Simulation summary

Experiment gives MgAu (Pm-3m) at ambient pressure a volume of 17.48 Å³/atom (diffraction). PBEsol gives B2 MgAu [Pm-3m, cubic] (under 10 GPa) a volume of 15.8 Å³ per atom. SCAN gives FeCoZnSi [F-43m, cubic] (under 6 GPa) a volume of 11.3 Å³ per atom. PBE predicts that Mg3ZnO4 [Cmmm] (-0.8% uniaxial strain along [010]) has a longest distance from Zn to its first shell of neighbours of 2.170 Å and a mean transverse strain of 0.251 %. HSE06 predicts that Cs2CoSe2 [Ibam] (+1.6% biaxial strain in the (100) plane) (remark: not the ground state) has a net moment of 0.60 μB per atom. PBE gives Rb2SrBaBr6 [P21/c, monoclinic] a density of 3.428 g/cm³, a mean distance to the nearest neighbour of 3.193 Å, a lattice constant a of 11.92 Å, a lattice constant b of 8.209 Å, a lattice constant c of 8.669 Å and a β of the conventional cell of 90.50 °. PBEsol predicts that NbW2Re [P4mm, tetragonal] has an energy of formation of -0.09 eV per atom. As measured, ScNi2 (Fd-3m) has a volume of 13.84 Å³/atom (diffraction). PBEsol predicts that C15 ScNi2 has a volume of 13.2 Å³ per atom. r2SCAN predicts that RbO [F-43m] has a calculated band gap of 0.00 eV. LDA predicts that Pb4SSe3 [Pmm2, orthorhombic] (Pm starting geometry) (remark: doubtful: it includes the strain energy of another functional's geometry) has an energy relative to the Pmm2 structure of 0.08 meV/atom. MACE-MPA-0 (machine-learned potential) gives NbO [Pm-3m, cubic] (+2% biaxial strain parallel to (001), zero out-of-plane strain) a lowest optical phonon at the zone centre (negative if imaginary) of 36.05 cm⁻¹. Experimentally, unstrained TiTe2 (P-3m1) has a volume of 26.76 Å³/atom (diffraction). PBE+D3(BJ) predicts that 1T-TiTe2 [P-3m1, trigonal] (+2.4% strain applied along the [1-100] axis) has a volume of 25.4 Å³ per atom. PET-OMat-S (machine-learned potential) predicts that VMoC2 [R-3m, rhombohedral] has an energy of formation of -0.20 eV per atom. Experiment gives unstrained GeO2 (P42/mnm) a volume of 9.20 Å³/atom (diffraction). SevenNet-0 (machine-learned potential) gives rutile GeO2 [P42/mnm] (-2% biaxial strain in the (001) plane) a volume of 9.5 Å³ per atom. In experiments on NiCO3 (R-3c), the ordered moment is 1.9 μB (for Ni, at 4.5 K, by neutron diffraction, on a powder). r2SCAN gives gaspéite (NiCO3) (remark: not the ground state) a largest spin moment on one atom of 1.712 μB. PBEsol gives hexagonal HfB2 (+2.4% biaxial strain parallel to (0001), zero out-of-plane strain) (remark: without LO-TO splitting) a top optical phonon of 732 cm⁻¹. LDA gives HgPbSTe [R3m, rhombohedral] a mean electron mass of 0.12 electron masses.